Computed values

## Pb₄SnS₅ (R3̄m, rhombohedral)
r2SCAN+rVV10 results
volume: 25.8 Å³ per atom

## Lu2O2S (P-3m1)
HSE06 results
calculated least direct gap: 4.25 eV
calculated band gap with spin-orbit coupling: 4.12 eV
measured: optical gap = 4.48 eV (at an unstated temperature, by diffuse reflectance, on a powder)

## B2 FeCo (211) surface (Pm3̄m, cubic)
r2SCAN results
work function: 4.14 eV

## Cd₇Zn₈GeSe₈S₈ (P1, triclinic)
r2SCAN results
calculated band gap: 0.98 eV